First-principles data

As measured, ZnO (wurtzite, P63mc) has a formation enthalpy of -83.17 kcal/mol.
Q: What does PBE give for B3 ZnO?
A: The formation energy is -1.40 eV per atom.

Q: What does PBEsol give for PbMgLi2 (Fm-3m)?
A: The formation energy is -0.30 eV per atom.

Q: What does WC give for LiBr2F (P4/mmm)?
A: The formation energy is -1.26 eV per atom.

Experimentally, Ta3Si (P42/n) has a formation enthalpy of -37 kcal/mol (298 K).
Q: What does PET-OMat-S (machine-learned potential) give for A15 Ta3Si (Pm-3n)?
A: The formation energy is -0.27 eV per atom.

Q: What does LDA give for Bi4Cd3Nb2 (P-43m) (remark: doubtful: it includes the strain energy of another functional's geometry)?
A: The formation energy is 0.52 eV per atom.

Task: estimate the PBE result for Al3GaIn2N6 (Cm).
Answer: formation energy -0.73 eV per atom

Task: estimate the vdW-DF-C09 result for Ru2BiKO6 (Imm2) (remark: doubtful: it includes the strain energy of another functional's geometry).
Answer: formation energy -1.42 eV per atom

Q: What does PBEsol give for CrNbC (P4/nmm)?
A: The formation energy is -0.42 eV per atom.

Q: What does PBE+U give for SrCa3Fe2O6 (Cm)?
A: The formation energy is -2.63 eV per atom.

Task: estimate the PBE result for WMoIrPt (Pmm2) (remark: doubtful: it includes the strain energy of another functional's geometry).
Answer: formation energy -0.30 eV per atom

When CdS (F-43m) is measured, the formation enthalpy is -147.6 kJ/mol (powder, 298 K, oxide melt drop solution calorimetry).
Task: estimate the PBE result for zinc-blende CdS.
Answer: formation energy -0.63 eV per atom

Task: estimate the PBE+D3(BJ) result for AlLaTe3 (I-4m2).
Answer: formation energy -0.81 eV per atom